When CuInSe₂ (copper indium diselenide) in P4̄m2, no. 115 (biaxially strained by -1.5% in the (001) plane) is calculated with DFT (r2SCAN), the lattice parameter along the a axis is 4.064 Å, the unit-cell edge length c is 5.891 Å, the density ρ is 5.739 g/cm³, the average nearest-neighbor distance is 2.465 Å, the shortest Se–X distance (X in the first shell) is 2.416 Å and the distance from Se to its farthest first-shell neighbor is 2.611 Å. Experimentally, unstrained CuInSe2 (chalcopyrite, I-42d) has a density of 5.77 g/cm³. We ran GFN1-xTB (tight binding) on alpha-gallia in R3̄c, no. 167 (ε_[11̄00] = +4.5%, uniaxial) and found that its cell volume per atom is 10.6 A^3/atom. Experimentally, unstrained Ga2O3 (C2/m) has a volume of 10.44 Å³/atom (273 K, diffraction). When CaInAlCl4F2 in C2 is calculated with r²SCAN+rVV10, the cell volume per atom is 23.8 A^3/atom. We ran r²SCAN+D3(BJ)-ATM on ordered Ba₀.₅Sr₀.₅Ga₂O₄ in P3̄1m, no. 162 and found that its heat of formation is -2.48 eV atom⁻¹.